{"compound": "Au5Sn", "space_group": "R32, rhombohedral", "method": "DFT-LDA", "V/N [Å³ per atom]": 17.7, "experiment": "volume 17.88 Å³/atom (diffraction)"}
{"compound": "Si2Se3O", "space_group": "C2", "method": "r²SCAN", "lattice parameter a [Å]": 9.996, "b-axis lattice constant [Å]": 6.016, "lattice constant c [Å]": 5.461, "density ρ [g/cm3]": 3.589, "mean nearest-neighbour distance [Å]": 1.958, "avg. distance from Se to its 2 NNs [Å]": 2.279}
{"compound": "NbSe2I2", "space_group": "C2/m, monoclinic", "method": "HSE06+D3", "remark": "without LO-TO splitting", "highest Γ-point phonon frequency [1/cm]": 355}
{"compound": "Ce6IrO12", "space_group": "R-3", "method": "PBEsol+SOC", "max. atomic spin moment m_s [μB]": 0.437, "largest orbital moment magnitude on any atom [μB]": 0.556}
{"compound": "TaPt5", "space_group": "C2/m", "system": "-1.5% biaxial strain in the (001) plane", "method": "EAM (force field)", "E_strained − E_unstrained [meV atom⁻¹]": 2.764, "mean in-plane normal stress in the tension-positive convention [GPa]": -1.908}
{"compound": "HfOS", "space_group": "P4/nmm, tetragonal", "method": "PET-OMat-S+D3(BJ) (machine-learned potential)", "V/N [Å³ per atom]": 13.2}
{"compound": "Ba2LaRuO6", "space_group": "P-1", "system": "+0.5% biaxial strain in the (100) plane", "method": "TASK", "remark": "not the ground state", "magnetic moment per atom [μB/atom]": 0.30}
{"compound": "YTi2InC", "space_group": "P4/mmm, tetragonal", "method": "N12", "lowest zone-centre optic mode frequency (negative when imaginary) [1/cm]": 90.51}
{"compound": "TiNbAl", "space_group": "P6_3/mmc, hexagonal", "method": "TM", "density of electronic states g(E) within roughly 0.2 eV on either side of the Fermi level [states/eV per atom]": 0.448}
{"compound": "Ta5Fe", "space_group": "P4/mmm, tetragonal", "method": "r²SCAN", "remark": "without LO-TO splitting", "highest Γ-point phonon frequency [1/cm]": 230}
{"compound": "SrCu2O2", "space_group": "I4_1/amd, tetragonal", "system": "under uniaxial strain of +2% in the [001] direction", "method": "optB86b-vdW", "E_strained − E_unstrained [meV atom⁻¹]": 2.411, "uniaxial stress (tension positive) [GPa]": 2.640}
{"compound": "MgAl2O4", "space_group": "Cmcm, orthorhombic", "system": "under uniaxial strain of +2.25% in the [100] direction", "method": "GGA-PBEsol", "remark": "without LO-TO splitting", "highest Γ-point phonon frequency [1/cm]": 786, "experiment": "unstrained MgAl2O4 (cubic spinel, Fd-3m): highest zone-centre phonon 768 cm⁻¹ (single crystal, confocal Raman)"}